Calculated properties

## Fe$_2$CaSrO$_6$ (P4/mmm)
GGA-PBEsol results
remark: doubtful: it includes the strain energy of another functional's geometry
ΔH$_f$: -2.0 eV/atom

## HfSiN$_2$ (P$\bar{6}$m2)
GGA-PBE results
remark: doubtful
ΔH$_f$: -0.4 eV/atom

## VRuO$_4$ (Cmmm), (001) in-plane biaxial strain of +3%
GGA-PBEsol results
average DOS within approximately ±0.2 eV of the Fermi level: 0.513 states/eV per atom
elastic strain energy: 25.70 meV atom⁻¹
average in-plane stress (σ$_{xx}$ + σ$_{yy}$)/2 (tensile > 0): 13.88 GPa

## Pb$_4$S$_3$Se (R$\bar{3}$m), (0001) in-plane biaxial strain of -4.5%
MACE-MPA-0 (machine-learned potential) results
volume: 27 Å^3/atom

## Sn$_2$MoTaS$_8$ (Pmm2)
PBE+D3(BJ) results
volume: 21 Å^3/atom

## titanium (Ti) (Fm$\bar{3}$m)
GGA-PBEsol results
average DOS within approximately ±0.2 eV of the Fermi level: 1.647 states/eV per atom
Fermi-surface average of v$_F$: 3.575 10⁵ m/s
Voigt–Reuss–Hill shear modulus: 37.25 GPa
Young's modulus (Voigt–Reuss–Hill average): 100.8 GPa
energy per atom referenced to the P6/mmm structure: 69.73 meV atom⁻¹
polycrystalline Poisson's ratio ν (Hill average): 0.353
experiment: Ti (P63/mmc): shear modulus 45 GPa (298 K, annealed), Young's modulus 110 GPa (annealed); Ti (α (hcp), P63/mmc): Poisson's ratio 0.33 (293 K)

## beta-Si3N4 (P63/m), +1.6% uniaxial strain along [0001]
GGA-PBE results
length of lattice vector a: 7.639 Å
length of lattice vector c: 2.972 Å
ρ$_{calc}$: 3.102 g/cc
average nearest-neighbor distance: 1.744 Å
shortest N nearest-neighbour distance: 1.742 Å
maximum distance from N to its first-shell neighbors: 1.760 Å
experiment: unstrained Si3N4 (β, P63/m): a = 7.59, c = 2.92 Å (powder, X-ray and electron diffraction), density 3.2 g/cm³ (whisker)

## CoCu2 (P-3m1), at 4 GPa
optB88-vdW results
average DOS within approximately ±0.2 eV of the Fermi level: 0.748 states/eV per atom
Fermi-surface average of v$_F$: 3.990 10⁵ m/s
degree of spin polarisation around E$_F$: -51.51 %
highest spin magnetic moment among all atomic sites: 1.404 Bohr magnetons

## IrCaBa$_2$O$_6$ (Fm$\bar{3}$m), +0.8% strain applied along the [001] axis
GGA-PBE results
remark: not the ground state
ρ$_{calc}$: 6.610 g/cc
average nearest-neighbor distance: 2.189 Å
shortest Ca nearest-neighbour distance: 2.271 Å
maximum distance from Ca to its first-shell neighbors: 2.301 Å
mean transverse strain ε$_{trans}$: -0.172 %

## barium yttrium tantalate (Ba$_2$YTaO$_6$) (P4/mmm), -1% strain applied along the [110] axis
GGA-PBEsol results
elastic strain energy: 1.432 meV atom⁻¹
uniaxial stress (tension positive): -2.846 GPa

## Sr2GaAl2Ge (Pmm2), +1.5% biaxial strain in the (100) plane, other dimensions held
GGA-PBEsol results
average nearest-neighbor distance: 2.831 Å
shortest Al nearest-neighbour distance: 2.502 Å
maximum distance from Al to its first-shell neighbors: 2.543 Å

## Al$_2$BiLaO$_6$ (P4$_2$/mcm), (001) biaxial strain, ε$_∥$ = -3%, ε$_⊥$ = 0
r²SCAN+D3(BJ) results
directionally averaged hole effective mass (harmonic mean): 0.595 m0
elastic strain energy: 33.09 meV atom⁻¹
average in-plane stress (σ$_{xx}$ + σ$_{yy}$)/2 (tensile > 0): -17.46 GPa

## InBi$_2$SbTe$_6$, two-dimensional structure, biaxial in-plane strain ε = +0.5%
HSE03 results
remark: doubtful
electron affinity: 4.8 eV

## Sc5N4P (R-3m), +1.5% biaxial strain in the (11-20) plane
GGA-PBE results
volume: 13 Å^3/atom

## HfSnS4 (I-4)
GGA-PBE results
length of lattice vector a: 6.067 Å
length of lattice vector c: 10.26 Å
ρ$_{calc}$: 3.743 g/cc
average nearest-neighbor distance: 2.410 Å

## Ga$_8$Se$_5$S$_3$ (P3m1), (0001) in-plane biaxial strain of -1%
r²SCAN+D3(BJ) results
relative change in the (0001) interplanar spacing: 0.515 %

## vanadium ditelluride (VTe$_2$), two-dimensional structure
MACE-MPA-0 (machine-learned potential) results
remark: without LO-TO splitting
ω$_{max}$(Γ): 256 cm^-1

## Al$_{10}$MoNi (P312), (0001) in-plane biaxial strain of -1%
GGA-PBE results
relative change in the (0001) interplanar spacing: 1.023 %

## ZnZrBr6 (R-3)
GGA-PBEsol results
theoretical band-gap energy: 1.8 eV

## MoTi$_2$ZrN$_4$ (R3m), (10$\bar{1}$0) in-plane biaxial strain of +1.2%
DFT-LDA results
average DOS within approximately ±0.2 eV of the Fermi level: 0.465 states/eV per atom

## In$_5$PAs$_4$ (I$\bar{4}$), (001) in-plane biaxial strain of -1%
r²SCAN0 results
theoretical band-gap energy: 1.5 eV

## Al$_2$B$_4$N$_5$Sb (P3m1)
PBE+D3(BJ) results
ρ$_{calc}$: 4.031 g/cc
average nearest-neighbor distance: 1.763 Å
length of lattice vector a: 2.711 Å
length of lattice vector c: 18.71 Å
avg. NN distance at the Sb site (3 neighbors): 2.471 Å

## Zr$_2$LaNaO$_6$ (I$\bar{4}$2m)
SevenNet-l3i5+D3(BJ) (machine-learned potential) results
lowest optical-branch frequency at the BZ center (negative for an imaginary mode): -129.6 cm^-1

## titanium disilicide (TiSi$_2$) (I4/mmm)
PET-MAD-S 1.6 (machine-learned potential) results
ΔH$_f$: -0.3 eV/atom
experiment: TiSi2 (Fddd): formation enthalpy -0.554 eV/atom (mass spectrometry)